Formula	Symmetry	Case	Functional	Result	lab value
Cu2Ga2Te3S	C2	(20-1) surface	r2SCAN+rVV10	surface energy 0.57 J/m2	-
fcc copper	-	-	r2SCAN meta-GGA	formation energy 0.00 eV/atom	-
lanthanum zirconate pyrochlore	-	-	r2SCANh, of the electrons alone, at long wavelengths	birefringence 0.000; refractive index 2.061	-
triclinic Y$_4$Zr$_3$O$_{12}$	P$\bar{1}$	-	r2SCAN meta-GGA	bulk modulus 169 GPa	-
Sc2TiO5	Cmc21	-	AMSET without the carriers' screening of phonons (r2SCAN's bands fitted to HSE06's, with spin-orbit coupling)	share of polar phonons in the pure crystal's scattering of holes at 900 K 98 %; ratio of the best axis's peak power factor with holes at 900 K by AMSET to the worst axis's at that doping 1.8; peak power factor with holes at 900 K by AMSET along the best axis 4.0 μW/(cm K²); conductivity with 10¹⁹ holes per cm³ at 900 K by AMSET 1 S/cm; mobility with 10¹⁹ holes per cm³ at 900 K by AMSET 1 cm²/(V s)	-
orthorhombic Ta$_4$Ir$_5$	Immm	-	r2SCAN meta-GGA	magnetic moment 0.00 μB/atom	-
rock-salt tin selenide	Fm$\bar{3}$m	-	r2SCAN+rVV10	volume 26.8 Å³/atom	volume 27.27 Å³/atom (diffraction)
hexagonal HfZrN$_2$	P6$_3$/mmc	-	r2SCAN meta-GGA	bulk modulus 263 GPa	-